Simulation summary

Cd2 O3 Rb2 (P21/c, #14), start: HSE06 by G0W0@HSE06 -> minimum direct G0W0 band gap (HSE06 starting point) 2.74 eV, smallest vertical gap relative to the band gap Eg, both from HSE06-based G₀W₀ 0.00 eV
Cr3 O8 Zn3 (R-3m, #166) by r2SCAN+U -> V/N 10.4 Å³/atom
Co4 Cu1 S4 (P-42m, #111) by r2SCAN -> calculated VBM–CBM gap 0.00 eV
Rb2 S3 Si1 (C2/m, #12) by the RPA on the volume (on PBEsol's orbitals) -> V_RPA 29.17 Å³/atom; vs measured: volume 29.48 Å³/atom (296 K, diffraction)
Na1 O4 Ti2 (Imma, #74) by r2SCAN (remark: the magnetic order is undecided) -> magnetic moment 0.10 μB/atom
B2O2NH (Cc) by HSE06 -> heat of formation -1.73 eV per atom
K2 Mg1 S4 Si1 (I-42m, #121) by PET-MAD, harmonic, on a structure that the potential relaxed and DFT didn't -> wavenumber of the lowest-lying q = 0 optical phonon computed with an ML potential (negative for an unstable mode) 82 cm-1, ML-potential frequency of the top Gamma-point phonon excluding the LO shift 507 cm-1, lowest cell-doubling zone-boundary phonon frequency (MLIP, imaginary modes shown as negative) 49 cm-1, most negative phonon frequency (MLIP, 0 if no imaginary modes) 0 cm-1, maximum phonon frequency (machine-learning potential) 534 cm-1, mean phonon frequency ⟨ω⟩ (MLIP) 222 cm-1
As2 Se2 Te1 (P1, #1) by r2SCAN+D4 -> density 5.00 g cm⁻³
SrRhAsH (P4/nmm) by r2SCAN -> magnetic moment 0.00 μB/atom
RbAlS2 (C2/c) by PBE -> magnetic moment 0.00 μB/atom
H1 O7 Sb2 V1 (P-1, #2) by r2SCAN+U -> magnetic moment 0.00 μB/atom
K2 Pd1 Se2 (Immm, #71) by r2SCAN -> magnetic moment 0.00 μB/atom